Compound  Symmetry  System  Theory  Remark  Result  lab value
Be$_3$P$_2$ (beryllium phosphide)  P2$_1$3, No. 198  carriers: electrons  a model fitted to full electron-phonon transport (PBEsol, on bands fitted to HSE06's)  -  highest direction-averaged electron power factor (PF), modelled by a fit to full matrix elements 24 μW/(cm K²)  -
Cd$_4$BeTe$_5$(210) slab  I$\bar{4}$, No. 82  -  r2SCAN+rVV10  -  ionization energy 5.52 eV  -
Hg$_2$CdZnSe$_4$  P$\bar{4}$2m, No. 111  temperature: 300  r2SCAN+rVV10  -  κ$_{ph}$ ∥ c (300 K, BTE, r2SCAN) 0.55 W/(m K)  -
Rb$_2$TeS$_2$  Cmc2$_1$, No. 36  -  DFT-r2SCAN  -  electronic part of the relative permittivity at the r²SCAN level 5.04  -
LiMg$_6$AlO$_8$  Fm$\bar{3}$m, No. 225  -  r2SCAN+rVV10  -  density 3.57 g/cc; E$_{hull}$ (compound itself excluded from the hull) 7 meV/atom; cohesive energy 5.46 eV/atom  -
Ni$_3$PdO$_8$(10$\bar{1}$1) slab  R$\bar{3}$m, No. 166  treated as non-magnetic  DFT-r2SCAN  -  surface energy per unit area 1.81 J m-2  -
YBiO4  P2/c  -  phonons at Γ and the response to a field (r2SCAN)  -  static relative permittivity supplied to AMSET 24.9; polar phonon effective energy ħω_eff 48 meV  -
Na3AlAs2  Ibam  temperature: 300  Boltzmann equation in PET-MAD, on a structure that the potential relaxed and DFT didn't  -  fractional contribution of the wave-like channel to κ$_{ph}$ at room temperature from the BTE using a machine-learning potential (MLP) 18.55 %; relative contribution of four-phonon processes to the scattering of heat-carrying modes at room temperature, from the Boltzmann transport equation with a machine-learned potential 15.1 %; phonon mean-free-path at a normalised accumulated thermal conductivity of 0.5 at room temperature (Peierls–Boltzmann equation, ML interatomic potential) 5.8 nm; MLIP lattice thermal conductivity in the a direction at room temperature from the phonon BTE 1.11 W/(m K); κ$_{lat}$ along the b axis at room temperature from the phonon Boltzmann equation with a machine-learned potential 1.05 W/(m K); MLIP-based BTE lattice thermal conductivity along c at room temperature 1.42 W/(m K)  -
GePoO$_4$(100) slab  I4$_1$/a, No. 88  -  DFT-r2SCAN  -  surface energy per unit area 0.79 J m-2  -
ZnGaAl$_2$  R$\bar{3}$m, No. 166  -  G0W0 from r2SCAN  -  inelastic lifetime τ of 2 eV electrons in the G0W0 approximation 14.6 fs; λ$_{IMFP}$ of electrons at an energy of 2 eV (G0W0) 19.1 nm; λ$_{IMFP}$ of electrons at an energy of 5 eV (G0W0) 4.0 nm; inelastic lifetime τ of 2 eV holes in the G0W0 approximation 13.4 fs; G0W0 hole inelastic mean free path at 2 eV 14.9 nm  -
MgTaCoB$_6$  Pmma, No. 51  -  DFT-r2SCAN  -  formation energy from the elements -0.39 eV/atom  -
AgGa$_2$AsS$_2$  I$\bar{4}$m2, No. 119  -  DFT-r2SCAN  -  computed E$_g$ 0.65 eV  -
beta1-trinickel silicide(211) slab  -  treated as non-magnetic  DFT-r2SCAN  -  work function φ 4.79 eV  -
AlTe  R3m  -  r2SCAN+rVV10  -  V/N 31.4 A^3/atom  -
AgNbO$_3$ (silver niobium oxide)  R3c, No. 161  -  Meep, on r2SCAN with the gap of HSE06  -  polarization extinction ratio (PER) of the wire grid at 193 nm 39.8 dB; wire-grid polarizer transmittance at 193 nm 26 %  -
Na$_2$BaO  I4/mmm, No. 139  -  phonons alone in PBEsol, at 300 K  -  300 K mean free path of conduction electrons 27.0 nm  -
KCuS  Pnma, No. 62  -  r2SCAN+rVV10  -  rigidity modulus 4 GPa; Young's modulus E 12 GPa  -
Tc$_5$Si$_3$(103) slab  P4/mmm, No. 123  -  DFT-r2SCAN  -  work function φ 4.74 eV  -
Hf$_2$ZrGeO$_8$  I$\bar{4}$2m, No. 121  -  DFT-r2SCAN  -  formation energy from the elements -3.29 eV/atom  -
NbCuGa2  P4/mmm  (111) surface  DFT-r2SCAN  -  work function φ 4.59 eV  -
Ga$_2$Ti$_3$V$_2$O$_{12}$  C2/m, No. 12  -  r2SCAN+U  -  max. atomic moment 1.51 Bohr magnetons; magnetization 0.00 T; ferromagnetic stabilization energy relative to the lowest competing magnetic order -5 meV per magnetic atom  -
Mn$_3$Co$_2$Ni(11$\bar{2}$0) slab  P$\bar{3}$m1, No. 164  -  DFT-r2SCAN  -  work function φ 4.33 eV  -
InS  I4/mcm  -  DFT-HSE06  -  computed direct band gap 0.69 eV; computed band-gap energy (incl. SOC) 0.67 eV  InS (Pnnm): smallest direct gap = 2.45 eV (single crystal, 290 K, electroreflectance), band gap = 1.9 eV (single crystal, 300 K, optical measurements)
AlHf$_4$N$_3$  P6$_3$/mmc, No. 194  -  DFT-r2SCAN  -  incompressibility 205 GPa  -
Cs$_3$NaHf$_2$O$_6$  Ima2, No. 46  -  DFT-r2SCAN  -  V/N 20.8 A^3/atom  -
GeTe (germanium monotelluride)  Cmc2$_1$, No. 36  -  r2SCAN+rVV10  -  density 5.85 g/cc; E$_{hull}$ (compound itself excluded from the hull) 55 meV/atom; cohesive energy 3.30 eV/atom  GeTe (R3m): density = 6.14 g/cm³, cohesive energy = 589 kJ/mol (heats of formation)
wurtzite GaN  P63mc  -  DFT-r2SCAN  -  magnetization M 0.00 Bohr magnetons per atom  -
Sn3SeS2  Pnma  (100) surface  r2SCAN+rVV10  -  surface energy per unit area 0.27 J m-2  -
Li3HTe  Pm-3m  temperature: 900, bands: hse06, carriers: holes, doping: 19  r2SCAN's bands fitted to HSE06's (with spin-orbit coupling)  -  HSE06+SOC band gap of the bands used 3.62 eV  -
Cu$_2$GeO$_3$  Ama2, No. 40  -  DFT-HSE06  -  formation energy from the elements -1.04 eV/atom  -
PbSnTe$_2$  R$\bar{3}$m, No. 166  -  r2SCAN+rVV10  -  incompressibility 46 GPa  -
monoclinic thulium(III) oxide  -  -  DFT-r2SCAN  4f moments left out  magnetization M 0.00 Bohr magnetons per atom  -